Computed values

YSc2Al2N5 (space group R3m), R3m order with 20% unlike pairs by PET-OMAD-S (machine-learned potential) => average volume per atom 10.6 Å3/atom
SrCuSnO4 (space group I4mm) by PBE+D3(BJ) => average volume per atom 13.1 Å3/atom
Ge₅Sn (space group P3m1, no. 156) by GFN1-xTB (tight binding) => average volume per atom 25.6 Å3/atom
Li₂Pb₂Mg₂O₅ (space group P3̄m1, no. 164) by DFT (PBE) => average volume per atom 12.2 Å3/atom
AlTaO₄ (space group P4̄m2, no. 115) by SevenNet-l3i5 (machine-learned potential) => average volume per atom 10.1 Å3/atom; vs expt.: AlTaO4 (C2/m): volume 11.73 Å³/atom (diffraction)
Ga3AlN2As2 (space group Cmm2) by DFT (PBEsol) => average volume per atom 16.2 Å3/atom
B2 TiOs (space group Pm3̄m, no. 221) by PW91 => average volume per atom 14.8 Å3/atom; vs expt.: volume 14.47 Å³/atom (diffraction)
Pb₃Cl₅Br (space group Cmc2₁, no. 36), under 4.5 GPa by DFT-LDA => average volume per atom 23.2 Å3/atom
Mn₃Co₃Sn₂ (space group P4̄m2, no. 115), under biaxial strain of -0.8% in the (001) plane by MACE-MPA-0 (machine-learned potential) => average volume per atom 13.9 Å3/atom
MgZnSc₄O₈ (space group F4̄3m, no. 216), uniaxial strain ∥ [001]: -2.4% by SevenNet-l3i5 (machine-learned potential) => average volume per atom 12.1 Å3/atom
CaPbHfTiO₆ (space group Pm, no. 6), under 3 GPa by MACE-MPA-0 (machine-learned potential) => average volume per atom 13.1 Å3/atom
AuGaTe₂ (space group P3m1, no. 156) by DFT (PBE) => average volume per atom 32.2 Å3/atom
HfGeO₄ (space group Pmmn, no. 59) by MACE-MPA-0 (machine-learned potential) (remark: doubtful: it relaxed to a cell whose proportions differ from the given one's by over 8%) => average volume per atom 11.2 Å3/atom; vs expt.: HfGeO4 (I41/a): volume 10.34 Å³/atom (diffraction)
WAl₅ (space group P6₃22, no. 182) by DFT (PBE) => average volume per atom 15.5 Å3/atom
Ni₃Zn (space group Pm3̄m, no. 221) by DFT (PBE) => average volume per atom 11.4 Å3/atom
Nb2O5 (space group Cmmm), -0.8% uniaxial strain along [100] by DFT (PBEsol) => average volume per atom 13.7 Å3/atom; vs expt.: unstrained Nb2O5 (C2/c): volume 11.91 Å³/atom (diffraction)
CdHg4S5 (space group Imm2) by Stillinger-Weber (force field) => average volume per atom 25.1 Å3/atom
ZrSnSe₄ (space group Cmmm, no. 65) by PET-OMAD-S (machine-learned potential) => average volume per atom 26.5 Å3/atom
Ba₃PbSn₄O₁₂ (space group Pmm2, no. 25) by DFT (PBE) => average volume per atom 14.9 Å3/atom
ZnB₄Ge (space group Pmmm, no. 47) by DFT (PBEsol) => average volume per atom 9.5 Å3/atom
Ta₄CN (space group P312, no. 149) by PET-OMat-S (machine-learned potential) => average volume per atom 13.7 Å3/atom
ScInAlN₃ (space group I4mm, no. 107), uniaxial strain ∥ [110]: -1% by PET-OMAD-S (machine-learned potential) => average volume per atom 10.8 Å3/atom
Sn (space group P6₃/mmc, no. 194) by LAK => average volume per atom 38.0 Å3/atom; vs expt.: Sn (I41/amd): volume 27.05 Å³/atom (diffraction)
Y₃GaC (space group Pm3̄m, no. 221) by PET-MAD-S 1.6 (machine-learned potential) => average volume per atom 22.8 Å3/atom
Ba₂YTaO₆ (space group Fm3̄m, no. 225) by LAK => average volume per atom 15.5 Å3/atom
ordered AlP₀.₅As₀.₅ (space group P4̄m2, no. 115) by PET-MAD-S 1.6 (machine-learned potential) => average volume per atom 21.7 Å3/atom
Li₃AgAuH₅ (space group Imm2, no. 44) by PBE+D3(BJ) => average volume per atom 9.2 Å3/atom
HfTiO4 (space group P-421m), +1% uniaxial strain along [100] by DFT (PBE) => average volume per atom 11.7 Å3/atom
ordered In₀.₂₅Ga₀.₇₅Te (space group P3m1, no. 156) by PBE+D3(BJ) => average volume per atom 31.2 Å3/atom
ordered MoSe₁.₇₅Te₀.₂₅ (space group Cm, no. 8) by DFT (PBEsol) => average volume per atom 21.8 Å3/atom
As₂Te (space group Cmce, no. 64), under 6 GPa by PET-OMat-S (machine-learned potential) => average volume per atom 22.6 Å3/atom
Pb2Pd (space group I4/mmm) by DFT-LDA => average volume per atom 22.7 Å3/atom; vs expt.: Pb2Pd (I4/mcm): volume 22.95 Å³/atom (diffraction)